DFT results

## iodide of Millon's base (Hg2NI)
DD-RSH-CAM results
calculated Eg: 1.93 eV

## TaPd [P4/mmm], (110)-oriented surface, film thickness 5.9 Å
HISS results
calculated Eg: 0.00 eV

## BeHgS2 [Pna2_1], (100)-oriented surface, film thickness 9.6 Å
HSE results
calculated Eg: 2.79 eV

## orthorhombic silicon diphosphide [Pnma], ultrathin sheet, thickness 1 layer
EV93 results
calculated Eg: 1.70 eV
experimental value: bulk SiP2 (Pnma): optical gap = 2.06 eV (5.5 K, A-exciton photoluminescence)

## Nb12Cu3Pb [Fm-3]
HSE results
calculated Eg: 0.00 eV

## AuCu3-type YSn3 [Pm-3m], (111)-oriented surface, film thickness 8.0 Å
GGA-PBEsol results
calculated Eg: 0.00 eV

## NbMo4Cr [P4/mmm], (101)-oriented surface, film thickness 11.8 Å
HSE results
calculated Eg: 0.00 eV

## SrAgIn2Sn [I4mm], (100)-oriented surface, film thickness 9.2 Å
r²SCAN results
calculated Eg: 0.00 eV

## Y3In2N5 [Immm]
HSE results
calculated Eg: 1.77 eV

## antifluorite magnesium germanide, (111)-oriented surface, film thickness 7.4 Å
HSE06@PBE results
calculated Eg: 1.16 eV
experimental value: bulk Mg2Ge (cubic, Fm-3m): band gap = 0.55 eV

## CrRu3 [Imm2]
HISS results
calculated Eg: 0.00 eV

## CoPdNi2 [P4/mmm], (110) surface, 7.3 Å film
HSE12s results
calculated Eg: 0.00 eV